Simulation summary

crystal & symmetry & case & measured & method & remark & result \\
\hline
CoAl2SO8 & Cmmm & - & - & HSEsol & - & theoretical energy band gap 1.64 eV \\
hexagonal tin ditelluride & P6$_{3}$mc, no. 186 & - & - & LDA & doubtful: it relaxed to a cell whose proportions differ from the given one's by over 8% & mean atomic volume 29.4 Å3/atom \\
rhombohedral TiZr$_{6}$Bi & R-3, no. 148 & - & - & HSEsol & - & theoretical energy band gap 0.00 eV \\
Pb3ZnTaNbO9 & P3m1 & - & - & HSE & - & theoretical minimum direct band gap 4.197 eV \\
Sc2Ge2O7 & P43212 & - & - & HSE & - & theoretical minimum direct band gap 5.952 eV \\
trigonal Hf$_{2}$PtS$_{6}$ & P-3m1, no. 164 & - & - & PET-OMat-S+D3(BJ) (machine-learned potential) & - & G$_{H}$ 32.12 GPa; Young's modulus E in the Hill approximation 78.21 GPa; C$_{11}$ 158.0 GPa; C$_{12}$ 37.71 GPa; C$_{13}$ 14.88 GPa; C$_{33}$ 45.39 GPa \\
monoclinic In$_{2}$HfBr$_{2}$I$_{4}$ & C2/m, no. 12 & - & - & GGA-PBEsol & - & directionally averaged hole effective mass (harmonic mean) 0.594 m_0 \\
rhombohedral Cu$_{3}$Pd$_{3}$C$_{2}$ & R32, no. 155 & - & - & r²SCAN & - & DOS within ~0.2 eV of E$_{F}$ 0.409 states/eV per atom \\
GaBPAs & R3m & - & - & GGA-PBEsol & doubtful & mean electronic dielectric constant ε$_{∞}$ 11.29; directionally averaged long-wavelength refractive index 3.360 \\
famatinite-type In$_{3}$GaAs$_{4}$ & - & +3% strain applied along the [001] axis & - & PET-OMat-S (machine-learned potential) & - & energy relative to the unstrained structure 4.112 meV/atom; tension-positive uniaxial stress 1.599 GPa \\
orthorhombic TiWCo$_{5}$Pt & Pmm2, no. 25 & - & - & HSE & - & formation enthalpy 0.18 eV/atom \\
tetragonal tricobalt boride & I-42m, no. 121 & - & Co3B (Pnma): Debye temperature = 345 K (calorimetric, low-temperature specific heat); Co3B (amorphous): Poisson's ratio = 0.34 (293 K) & MACE-MPA-0 (machine-learned potential) & - & C$_{44}$ 104.3 GPa; VRH Poisson's ratio 0.320; polycrystalline longitudinal sound velocity 6.729 km s⁻¹; transverse elastic wave velocity in the polycrystal 3.463 km s⁻¹; Debye temperature (elastic) 548.6 K \\
monoclinic Pd$_{3}$Pt$_{3}$Ge$_{8}$ & Pm, no. 6 & 75% unlike-species pairs, Pm ordering & - & PBEsol+DMFT & - & largest long-lived d-shell local moment in the paramagnetic state 0.022 μB; largest unscreened (instantaneous) d-shell local moment 0.781 μB; ratio of the quasiparticle effective mass to the band mass 1.007 \\
monoclinic titanium trisulfide & P2$_{1}$/m, no. 11 & - & volume = 18.12 Å³/atom (293 K, diffraction) & PET-OMat-S+D3(BJ) (machine-learned potential) & - & mean atomic volume 17.6 Å3/atom \\
rhombohedral RbVS$_{2}$ & R-3m, no. 166 & - & - & PET-OMat-S (machine-learned potential) & - & G$_{H}$ 18.44 GPa; Young's modulus E in the Hill approximation 49.50 GPa; C$_{11}$ 74.13 GPa; C$_{12}$ 47.81 GPa; C$_{13}$ 31.42 GPa; C$_{33}$ 102.1 GPa \\
rhombohedral Ga$_{3}$N$_{2}$As & R3, no. 146 & pressurized to 1.5 GPa & - & SevenNet-l3i5 (machine-learned potential) & - & mean atomic volume 15.0 Å3/atom \\
cubic ScCoCuSn & F-43m, no. 216 & - & - & LAK & - & formation enthalpy -0.11 eV/atom \\
monoclinic C$_{4}$H$_{6}$ & C2/m, no. 12 & - & - & LDA & - & mean atomic volume 7.6 Å3/atom \\
triclinic C$_{4}$H$_{10}$Se & P1, no. 1 & +1% (010) biaxial strain & - & HSE06+D3 & - & effective mass of electrons 1.04 m_0 \\
tetragonal cadmium diarsenide & I4$_{1}$22, no. 98 & - & - & HSE & - & strong optical absorption onset E$_{onset}$ at 10 μm⁻¹ 2.189 eV; power reflection coefficient at 589 nm 37.09 %; refractive index at 589 nm 4.080; imaginary part of the refractive index at 589 nm 0.371; refractive index at 193 nm 1.444; imaginary part of the refractive index at 193 nm 2.314 \\
W3Pt & Pm-3n & +2% biaxial strain in the (001) plane, other dimensions held & - & r²SCAN & - & avg. NN distance r$_{NN}$ 2.605 Å; min. Pt–1NN distance 2.816 Å; largest Pt–ligand distance in the first coordination shell 2.857 Å \\
tetragonal Rb$_{2}$ZnCl$_{2}$Br$_{2}$ & I4/mmm, no. 139 & - & - & LDA & - & effective mass of electrons 0.44 m_0 \\
rhombohedral Ga$_{2}$SnI$_{6}$ & R3, no. 146 & - & - & rev-vdW-DF2 & - & formation enthalpy -0.77 eV/atom \\
tetragonal BaAl$_{2}$TiO$_{6}$ & P4/mmm, no. 123 & cell parameters taken from BaAl$_{2}$HfO$_{6}$ & - & r²SCAN & doubtful & directionally averaged hole effective mass (harmonic mean) 1.896 m_0 \\